Calculated properties

- InN (F-43m), (110) surface plane, slab thickness = 3.5 Å: PBEsol IP 5.5 eV
- rhombohedral BiAlO₃ (R3c), (11-20) surface plane, slab thickness = 10.7 Å: PBEsol IP 6.0 eV
- AlYO3 (P3m1), (11-20) surface, 5.0 Å film: PBE IP 6.0 eV
- 3R-MoS₂ (R3m), sheet, 3-layer: HSE06@PBE (remark: doubtful) IP 5.3 eV [experimental value: MoS2 (2H monolayer, P63/mmc): ionisation energy 6.02 eV (monolayer, UPS)]